DFT results

crystal & symmetry & case & method & computed VBM–CBM gap [eV] & experiment \\
\hline
TlSrFCl$_2$ & P2$_1$/m, no. 11 & - & DFT (LDA) & 3.86 & - \\
Al$_7$P$_2$As$_3$Sb$_2$ & R3m, no. 160 & - & r²SCAN0 & 1.84 & - \\
Pt3Tl & Pm-3m & - & DFT-PBEsol & 0.00 & - \\
Ti2CoAl3 & R-3m & on the lattice of Ti2AgAl3 & DFT-PBEsol & 0.00 & - \\
W5Mo4 & I4/mmm & -1% biaxial strain in the (100) plane & hybrid DFT (HSE06) & 0.00 & - \\
In2Se & P-3m1 & on the lattice of In2Te & HSEsol+SOC & 0.00 & - \\
Ag$_2$BiGaSe$_4$ & I$\bar{4}$, no. 82 & - & RS-DDH+SOC & 1.29 & - \\
TiRuTe & F$\bar{4}$3m, no. 216 & - & DD-r²SCANH & 1.33 & - \\
CClN & Pmmn, no. 59 & at 3 GPa & GW (G₀W₀@PBE) & 8.46 & - \\
Ti$_2$Pt$_2$GeSi & P$\bar{4}$m2, no. 115 & +2.4% biaxial strain in the (001) plane, other dimensions held & DFT (r2SCAN) & 0.98 & - \\
Ti2NbPd & Cmmm & - & HSEsol & 0.00 & - \\
Li$_2$Be$_2$PBi & P4mm, no. 99 & - & SCAN & 0.44 & - \\
Ba4P2O & Cmce & - & HISS+SOC & 1.82 & - \\
Ca2CuO3 & Immm & +0.5% uniaxial strain along [001] & mBEEF & 0.00 & unstrained Ca2CuO3 (Immm): band gap 1.7 eV (electron spectroscopy) \\
Sc2SiSe & P4/mmm & - & DFT (r2SCAN) & 0.00 & - \\
B$_4$PAs$_2$Sb & Pmm2, no. 25 & +0.5% biaxial strain in the (100) plane & PBEsol+D3(BJ) & 0.48 & - \\
wurtzite ZnS & P6$_3$mc, no. 186 & -2.4% uniaxial strain along [11-20], other dimensions held & WC & 2.05 & unstrained ZnS (2H, P63mc): band gap 3.91 eV (2 K, gap at Gamma) \\
B1 ZnO & - & - & hybrid DFT (HSE06) & 2.52 & ZnO (phase not stated): band gap 3.37 eV (intrinsic ZnO) \\
Ca$_2$GaSbO$_6$ & C2/m, no. 12 & - & BLYP & 2.49 & - \\
TaNb$_6$Pd & Pm$\bar{3}$, no. 200 & - & BLYP & 0.00 & - \\
Ca$_2$GeSe$_3$ & P$\bar{3}$m1, no. 164 & on the lattice of Ca2SnSe3 & WC & 1.49 & - \\
Ti$_3$MoGa$_2$ & P2/m, no. 10 & - & r²SCAN+SOC & 0.00 & - \\
rock-salt SrTe & Fm-3m & - & GW (G₀W₀@r²SCAN) & 3.15 & smallest direct gap 3.6 eV (optical spectroscopy) \\
Nowotny–Juza LiZnN & - & -0.5% uniaxial strain along [111] & DFT (LDA) & 0.76 & unstrained LiZnN (F-43m): band gap 1.91 eV (at an unstated temperature) \\